Calculated properties

formula, space group, case, method, remark, calculated energy gap [eV], expt.
Dy2CuGa, "P4/mmm, #123", "-2.25% uniaxial strain along [001], other dimensions held", HISS, not the ground state, 0.0, -
Tl2FeFCl3, Immm, -, r²SCAN+rVV10, not the ground state, 0.9, -
P2O2Se, "I4/mmm, #139", -, WC, -, 0.0, -
Sr4P2ClI, "R-3m, #166", -, M06-HF, -, 5.8, -
Y2Sc2Ge2N, "I4/mmm, #139", -, PBEsol, -, 0.0, -
LaN2, "Fm-3m, #225", -, HSEsol, -, 0.0, -
In3Al4P4As3, "R3m, #160", -, PBEsol, -, 0.6, -
Cs2BaCdAs2, I4mm, -, B1WC, -, 1.0, -
Bi3Se4, "R-3m, #166", -2% biaxial strain in the (0001) plane, LDA, -, 0.0, -
trifluorophosphine sulfide, "Pmn21, #31", at 4 GPa, DD-r²SCANH, -, 8.4, -
Rb5AgO2Te, P4/mmm, -, r²SCAN-L, -, 1.3, -
Ti6RuTeSe, "P-6, #174", -, HSE06, -, 0.0, -
CrSeS, "P3m1, #156", -, r²SCAN+rVV10, -, 0.0, -
HfCo6Ge6, P6/mmm, -1.6% biaxial strain in the (10-10) plane, r2SCAN, -, 0.0, -
Pb2Zn2S3Te, "Amm2, #38", -, SCAN0, -, 1.7, -
Zr6RuS, "P-1, #2", -, HSE06, -, 0.0, -
Ga2Al3N5, C2/m, -, HSE06, -, 3.9, "Al0.6Ga0.4N (alloy, wurtzite, P63mc): band gap = 4.72 eV (film, 295 K, optical transmission)"
Cu4ZnCdSn2S8, "C2, #5", -, HSEsol, -, 1.3, -
C4Cl3CoO4Si, "R3, #146", -, r²SCAN+rVV10, -, 4.1, -
GaAlBP3, "Imm2, #44", -, DSH, -, 1.6, -
C4Cl4S3, P-1, at 3 GPa, CAM-B3LYP, -, 5.8, -
IrAsO4, "C2/c, #15", -, HSE06, -, 0.0, -
NbV2Si, "Ama2, #40", -, LDA, -, 0.0, -
AISe, "P4/mmm, #123", -, HSE06, -, 0.0, "AgInSe2 (chalcopyrite, I-42d): band gap = 1.24 eV (300 K)"